Simulation summary

formula & space group & experiment & method & atomic volume [Å³ per atom] \\
\hline
Th3Pd2Ge4 & C2/m, #12 & - & DFT (r2SCAN) & 22.0 \\
Ni2GaGe & P21/m & - & r2SCAN+rVV10 & 13.0 \\
Ti3VO8 & C222 & - & r2SCAN+U & 11.5 \\
Mg2Ta2O7 & P2_1/c, #14 & - & DFT (r2SCAN) & 11.3 \\
SiP2O7 & P2_1/c, #14 & SiP2O7 (P63): volume 11.48 Å³/atom (diffraction) & r2SCAN+rVV10 & 9.3 \\
Th2CuB10 & Pbam, #55 & - & DFT (r2SCAN) & 10.3 \\
AlPO4 & P21 & AlPO4 (P3121): volume 12.86 Å³/atom (diffraction) & DFT (r2SCAN) & 15.3 \\
Sb2TeSe2 & R3m & volume 28.79 Å³/atom (diffraction) & r2SCAN+rVV10 & 29.0 \\
ordered Cd0.8Zn0.2Te & R3m, #160 & - & r2SCAN+rVV10 & 33.3 \\
ordered MoTe1.5Se0.5 & P3m1, #156 & - & r2SCAN+rVV10 & 24.3 \\
Co5SiB2 & I4/mcm, #140 & - & DFT (r2SCAN) & 9.2 \\
Ni2Te3O8 & C2/c, #15 & - & r2SCAN+U & 14.2 \\
Ca2FePdO6 & P2_1/c, #14 & - & DFT (r2SCAN) & 11.0 \\
Y5Co5Ga & Cmcm, #63 & volume 19.80 Å³/atom (diffraction) & DFT (r2SCAN) & 19.8 \\
RbNi2In9 & P6/mmm, #191 & - & DFT (r2SCAN) & 24.2 \\
grattarolaite (Fe3O3(PO4)) & R3m, #160 & volume 11.54 Å³/atom (diffraction) & r2SCAN+U & 11.6 \\